DFT results

lanthanum gold germanide (LaAuGe) (P6$_{3}$mc) | GGA-PBEsol | ρ 9.853 g/cm3 | mean NN distance 2.779 Å | unit cell dimension a 4.473 Å | lattice parameter c 7.946 Å | average distance from the La site to its 14 nearest neighbors 3.363 Å [experimental value: a = 4.462, c = 8.161 Å (diffraction)]
Cu$_{3}$TeS$_{3}$Cl (R3m) | PW91 | computed direct band gap 0.951 eV
tantalum tungsten molybdenum carbide (TaWMo$_{2}$C$_{4}$) (P-6m2) | WC | density of states within about 0.2 eV of the Fermi energy 0.307 states/eV per atom
manganese selenide (MnSe) (R-3m), under biaxial strain of +2% in the (0001) plane | r²SCAN | max. atomic spin moment m$_{s}$ 4.366 μ_B
niobium cobalt germanide (NbCo$_{6}$Ge$_{6}$) (P6/mmm) | PW91 | density of states within about 0.4 eV of the Fermi energy 0.740 states/eV per atom
lead iron niobium oxide (Pb$_{2}$FeNbO$_{6}$) (Pmm2), AFM stacking of FM (010) layers | GGA-PBEsol | magnetic moment 0.00 μB per atom
GeTaCSn (P3m1), pressurized to 3 GPa | GGA-PBEsol | average volume per atom 17.9 A^3/atom
AuZn2 (I4/mmm), +2.25% uniaxial strain along [110], other dimensions held | vdW-DF-cx | density of states within about 0.2 eV of the Fermi energy 0.242 states/eV per atom | average electron speed at the Fermi level 12.08 10⁵ m/s
SnSiS$_{2}$Se$_{2}$, nanosheet, ε$_{biax}$ = +3% in plane | r2SCAN+D3(BJ) (remark: doubtful) | IP 6.62 eV
BiIn$_{2}$SbTe$_{6}$, nanosheet, +2% uniaxial strain along the shortest lattice vector, other dimensions fixed | SCAN | electron affinity 5.25 eV
sodium tantalum niobium oxide (Na$_{2}$TaNbO$_{6}$) (R3) | GGA-PBE | lowest Γ-point phonon frequency excluding acoustic modes (imaginary reported as negative) 133.5 cm^-1
zirconium germanide (ZrGe) (Fm-3m) | GGA-PBE | E$_{form}$ -0.75 eV atom⁻¹
ZrMoSe2Te2, sheet | LDA | E$_{form}$ -0.59 eV atom⁻¹
GeSiO$_{4}$ (P2$_{1}$) | GGA-PBE | average volume per atom 15.5 A^3/atom
NbWO5 (Amm2) | CHGNet 0.3.0 (machine-learned potential) (remark: without LO-TO splitting) | top zone-centre optical mode 695 cm^-1
hafnium titanium oxide (Hf$_{3}$TiO$_{8}$) (P-4m2) | revPBE | effective mass of electrons 1.35 m0
InGaNAs (Pmm2) | MACE-MPA-0 (machine-learned potential) (remark: doubtful: it relaxed to a cell whose proportions differ from the given one's by over 8%) | E$_{form}$ -0.05 eV atom⁻¹
cubic perovskite BaTiO$_{3}$, under uniaxial strain of -1% in the [001] direction | PET-MAD-S 1.6+D3(BJ) (machine-learned potential) | average volume per atom 12.6 A^3/atom [experimental value: unstrained BaTiO3 (Pm-3m): volume = 12.89 Å³/atom (diffraction)]
ReSSe (R3m) | GGA-PBE (remark: doubtful: it includes the strain energy of another functional's geometry) | E$_{form}$ -0.17 eV atom⁻¹
calcium strontium hafnium oxide (CaSrHf$_{2}$O$_{6}$) (Amm2) | GGA-PBE | computed direct band gap 4.415 eV
NbC (Fm-3m), on the lattice of VC | SCAN | density of states within about 0.2 eV of the Fermi energy 0.277 states/eV per atom | average electron speed at the Fermi level 10.04 10⁵ m/s
MgB$_{12}$C$_{2}$ (R-3m) | GGA-PBEsol | average volume per atom 7.7 A^3/atom
Al$_{2}$Se$_{2}$Te (R-3m) | PBE+D3(BJ) | computed energy band gap 0.00 eV
strontium zirconium niobium oxide (Sr$_{2}$ZrNbO$_{6}$) (I4/m), under biaxial strain of -1.2% in the (100) plane | GGA-PBE | computed energy band gap 0.00 eV